Computed values

| crystal | space group | case | functional | remark | result | lab value |
|---|---|---|---|---|---|---|
| Ga2AsSb | P3m1 | - | PET-OMat-S+D3(BJ) (machine-learned potential) | - | bulk modulus B0 56 GPa | - |
| strontium nickel arsenide SrNi2As2 | I4/mmm | +3% isotropic strain within the (001) plane | LDA | - | DOS near EF (about ±0.2 eV) 0.549 states/eV per atom | - |
| titanium(IV) oxide (TiO2) | Pnma | - | GFN1-xTB (tight binding) | doubtful: it relaxed to a cell whose proportions differ from the given one's by over 8% | calculated E_gap 2.1 eV | TiO2 (phase not stated): band gap = 3.0 eV (298 K) |
| wurtzite GaP | P63mc | - | MACE-MPA-0 (machine-learned potential) | - | V/N 21 Å³ per atom | GaP (F-43m): volume = 20.24 Å³/atom (diffraction) |